Within r2SCAN+SOC, negative charge carriers (e⁻) in Sr2CaSe3 (P-3m1) is found to have a highest power factor over relaxation time (300 K) of 10 ×10¹⁰ W/(m K² s), a highest power factor over relaxation time (600 K) of 29 ×10¹⁰ W/(m K² s) and a highest power factor over relaxation time (900 K) of 52 ×10¹⁰ W/(m K² s). LiZnPS4 (I-4) (at 300 K) was studied in r2SCAN, where its frequency below which heat is carried (50%) equals 43 cm-1 and its frequency below which heat is carried (90%) equals 72 cm-1. When ZnO (P63mc) is measured, the Debye temperature is 440 K (calorimetric, adiabatic calorimetry below 20 K). When ZnO (wurtzite, P63mc) is measured, the zone-centre LO phonon is 590 cm⁻¹. Within r2SCAN, zinc(II) oxide (ZnO) (R3m) is found to have a highest phonon frequency of 564 cm-1, a highest longitudinal phonon frequency at gamma of 564 cm-1, a mean phonon frequency of 318 cm-1, a Debye temperature of the mean phonon frequency of 611 K, a widest phonon gap of 115 cm-1 and a zero point energy of 59.2 meV/atom. Within r2SCAN, BaGe(BO3)2 (R-3) (at 600 K) is found to have a lattice thermal conductivity of 3.2 W/(m K), an isotopically pure lattice thermal conductivity of 3.3 W/(m K), a lattice thermal conductivity in 100 nm grains of 2.6 W/(m K), a lattice thermal diffusivity of 1.1 mm²/s, an isochoric heat capacity of 2.98 MJ/(m³ K) and a heat capacity weighted anharmonic linewidth percent of frequency of 3.4. When NaLiSi2O5·2H2O (C2/c) is measured, the volume is 10.04 Å³/atom (diffraction). Within r2SCAN, silinaite (NaLiSi2O5·2H2O) is found to have a volume of 9.9 Å³ per atom. Within r2SCAN, SrMgSi (Pnma) is found to have a highest mode slope of 5.5 cm-1/GPa, a highest mode Gruneisen parameter of 0.86, a least Gruneisen parameter of modes from 50 cm-1 of 0.4 and a bulk modulus of 44 GPa. CoNiSi4 (P4/mmm) was studied in r2SCAN (remark: without LO-TO splitting), where its highest zone-center phonon equals 437 cm⁻¹. Within r2SCAN, lanthanum gadolinium oxide (LaGdO3) (Pnma) (remark: has imaginary modes; without LO-TO splitting) is found to have a highest zone-center phonon of 597 cm⁻¹. Within r2SCAN and r2SCAN+rVV10, dicesium trisulfide (Cs2S3) (Cmc2_1) (remark: signs depend on the cell's orientation) is found to have a Pockels coefficient (r33) of -9.00 pm/V, a Pockels coefficient (r51) of -5.46 pm/V, a Pockels coefficient (r13) of -4.01 pm/V, a Pockels coefficient (r42) of -2.12 pm/V and a Pockels coefficient (r23) of -1.39 pm/V. Within r2SCAN, lithium hexathiohypodiphosphate (Li4P2S6) (P-3m1) is found to have a nearest neighbours (P–S) of 2.03 Å and a nearest neighbours (Li–S) of 2.59 Å. Within r2SCAN+rVV10, KGdGeS4 (P21) (at 600 K) is found to have a lattice thermal conductivity of 0.62 W/(m K), an isotopically pure lattice thermal conductivity of 0.62 W/(m K), a lattice thermal conductivity in 100 nm grains of 0.55 W/(m K), a lattice thermal diffusivity of 0.38 mm²/s, an isochoric heat capacity of 1.61 MJ/(m³ K) and a heat capacity weighted anharmonic linewidth percent of frequency of 7.1. Ca2NI (P6_3/mmc) was studied in r2SCAN, where its mean phonon frequency (Ca) equals 191 cm-1, its mean phonon frequency (N) equals 331 cm-1 and its mean phonon frequency (I) equals 90 cm-1. Cu2SnS2 (Pm) was studied in r2SCAN, where its polar well depth upper bound equals 48.0 meV/atom and its non-polar reference's energy above the crystal equals 48.0 meV/atom. Within r2SCAN+rVV10, BiAsSe (Pnma) (at a temperature of 300 K) is found to have a lattice thermal conductivity of 2.5 W/(m K), an isotopically pure lattice thermal conductivity of 2.5 W/(m K), a lattice thermal conductivity in 100 nm grains of 1.8 W/(m K), a lattice thermal diffusivity of 1.6 mm²/s, an isochoric heat capacity of 1.52 MJ/(m³ K) and a heat capacity weighted anharmonic linewidth percent of frequency of 1.7. Cu2ZnSiTeS3 (Cm) (at a temperature of 300 K) was studied in r2SCAN, where its median free path (heat carriers) equals 140 nm, its median speed (heat carriers) equals 2.7 km/s and its median lifetime (heat carriers) equals 48 ps. Within r2SCAN and HSE06, Ca2LaRuO6 (Pc) is found to have a strongest infrared line of 508 cm-1, a strongest infrared line's intensity of 1299 km/mol, a total infrared intensity of 10854 km/mol and a highest polar longitudinal frequency of 710 cm-1. Ba2AuP (Fm-3m) was studied in r2SCAN+rVV10 and r2SCAN, where its strongest infrared line equals 148 cm-1, its strongest infrared line's intensity equals 2495 km/mol, its total infrared intensity equals 2512 km/mol and its highest polar longitudinal frequency equals 213 cm-1. Within r2SCAN+SOC, mobile holes (h⁺) in Bi(CO3)F (P-62m) is found to have a Seebeck coefficient at 600 K (doping 1e+18 per cm³) of 824 μV/K, a Seebeck coefficient at 600 K (doping 1e+19 per cm³) of 625 μV/K, a Seebeck coefficient at 600 K (doping 1e+20 per cm³) of 427 μV/K and a Seebeck coefficient at 600 K (doping 1e+21 per cm³) of 227 μV/K. Within r2SCAN, Au3ScO6 (P-1) is found to have a static dielectric constant of 11.5. ThGeTe (I4/mmm) was studied in r2SCAN+rVV10, where its nearest neighbours (Ge–Ge) equals 2.98 Å, its nearest neighbours (Th–Ge) equals 3.08 Å and its nearest neighbours (Th–Te) equals 3.22 Å. PaPt3 (P63/mmc) was studied in PBEsol+SOC, where its plasma energy (a) equals 3.2 eV and its plasma energy (c) equals 2.9 eV. Within r2SCAN and r2SCAN+rVV10, CaPO3F·2H2O (P-1) is found to have a static dielectric constant of 5.7. Within r2SCAN, tristrontium tungstate (Sr3WO6) (P2_1/c) (remark: without LO-TO splitting) is found to have a highest zone-center phonon of 799 cm⁻¹. Within r2SCAN+rVV10, Ba2MgBi2 (Cmc2_1) (at a temperature of 300 K) is found to have a frequency below which heat is carried (50%) of 28 cm-1 and a frequency below which heat is carried (90%) of 66 cm-1.